antifluorite Na2Te (at 1.5 GPa) was studied in PBEsol, where its cell volume per atom equals 29.6 Å³/atom. As measured, Na2Te (Fm-3m) at ambient pressure has a volume of 32.60 Å³/atom (diffraction).
Mg4RhAu3 (Im-3m) was studied in r2SCAN, where its cell volume per atom equals 16.6 Å³/atom.
Within PET-OMAD-S (machine-learned potential), the Li-Sc-Al compound LiScAl6 (Fm-3m) is found to have a cell volume per atom of 16.6 Å³/atom.
the hafnium germanide Hf2Ge (I4/mcm) (at 9 GPa) was studied in SevenNet-0 (machine-learned potential), where its cell volume per atom equals 18.4 Å³/atom.
AlAsCW (P3m1) was studied in PET-OMAD-S (machine-learned potential), where its cell volume per atom equals 16.1 Å³/atom.
Within PBEsol, CMo2N2Ta (P-6m2) is found to have a cell volume per atom of 10.2 Å³/atom.
cubic H2Ti (-1.5% isotropic strain within the (001) plane) was studied in PBEsol, where its cell volume per atom equals 7.0 Å³/atom. Experimentally, unstrained H2Ti (Fm-3m) has a volume of 7.25 Å³/atom (diffraction).
Within r2SCAN, cubic NZr (at 7.5 GPa) is found to have a cell volume per atom of 11.7 Å³/atom. Experimentally, NZr (Fm-3m) at ambient pressure has a volume of 11.99 Å³/atom (diffraction).
rock-salt MgS (Fm-3m) (+3% uniaxial strain along [110]) was studied in SevenNet-0 (machine-learned potential), where its cell volume per atom equals 18.1 Å³/atom. In the lab, unstrained MgS (Fm-3m) shows a volume of 17.61 Å³/atom (diffraction).
Li2SiO3 (Cmc21) was studied in rigid-ion Morse (force field), where its cell volume per atom equals 10.0 Å³/atom. In experiments on Li2SiO3 (Cmc21), the volume is 9.83 Å³/atom (298 K, diffraction).
the Mg-Pd-Bi compound MgPdBi (F-43m) was studied in PET-OMAD-S (machine-learned potential), where its cell volume per atom equals 22.0 Å³/atom.
the magnesium cadmium telluride MgCd2Te3 (P3m1) was studied in PW91, where its cell volume per atom equals 35.2 Å³/atom.